Compound & Symmetry & Case & experimental value & Method & Remark & Result \\
\hline
ZnO(10-10) slab & - & - & - & r2SCAN meta-GGA & - & E_surf 1.11 J/m² \\
Ti2GeSi3(012) slab & Pmmn & - & - & r2SCAN meta-GGA & - & E_surf 1.51 J/m² \\
Zn4GeTe5 & P3m1 & - & - & HSE06 hybrid DFT & - & calculated minimum direct band gap 1.64 eV \\
LaNdWO6 & I41cd & - & - & r2SCAN meta-GGA & 4f levels left out & calculated band-gap energy 3.54 eV \\
Be6SiCl4F12 & I-43m & - & - & r2SCAN meta-GGA & - & bulk modulus K 63 GPa \\
vacancy-ordered double perovskite Rb2ZrCl6 & Fm-3m & - & density 2.94 g/cm³ (298 K) & r2SCAN+rVV10 & - & density 3.10 g/cm³; decomposition energy ΔEd (compound minus competing phases) -134 meV atom⁻¹; crystal binding energy relative to isolated atoms 4.05 eV per atom \\
InO(OH) & Pmn21 & - & optical gap 3.7 eV (at an unstated temperature, by diffuse reflectance, on a powder), density 6.25 g/cm³ (X-ray density) & HSE06+D3 & - & calculated minimum direct band gap 3.71 eV; calculated band-gap energy (incl. SOC) 3.71 eV; density 6.26 g/cm³; decomposition energy ΔEd (compound minus competing phases) -4 meV atom⁻¹ \\
Ba2HfTiO6 & Fm-3m & - & - & the study of doping limits (r2SCAN, against HSE06's band edges) & - & VBM-referenced Fermi energy at the hole-doping limit 0.85 eV; n-type dopability limit below the conduction-band minimum (CBM) -0.56 eV \\
Bi4O7(110) slab & P-1 & slab: large & - & the study of adsorption in HSE06+D4 (starting from r2SCAN's structures) & - & adsorption energy E_ads of OH calculated using HSE06 with the D4 dispersion correction 1.79 eV \\
Ca3ZrTi2N6 & Pmmn & - & - & r2SCAN meta-GGA & - & V/N 14.2 Å³ per atom \\
CaCoSi2(0001) slab & R-3m & - & - & r2SCAN meta-GGA & on the Si side of (0001), N next to Si, H to Co & ΔE‡_diss(NH3*, r²SCAN) 0.79 eV; NH3 dissociation barrier starting from the gas-phase molecule at the r2SCAN level 0.01 eV; EFS(NH3 dissociation, adjacent fragments, r²SCAN) -0.84 eV; r²SCAN transition state energy for dissociative chemisorption of NH3 0.01 eV \\
HgCdTeS & R3m & - & - & r2SCAN+rVV10 & - & ΔHf -0.39 eV per atom \\
Hf3Au2N2 & Pmmn & - & - & r2SCAN meta-GGA & - & V/N 14.8 Å³ per atom \\
Ca17AgMo5TcO36 & P1 & - & - & r2SCAN meta-GGA & - & net spin moment 0.00 Bohr magnetons per atom \\
Ta5Ru6Sn(20-1) slab & P2/m & - & - & r2SCAN meta-GGA & - & E_surf 2.04 J/m² \\
TiTaMo4 & P4/mmm & - & - & r2SCAN meta-GGA & - & density 10.60 g/cm³; decomposition energy ΔEd (compound minus competing phases) 12 meV atom⁻¹; crystal binding energy relative to isolated atoms 6.02 eV per atom; density of states at the Fermi level 0.57 per eV per atom \\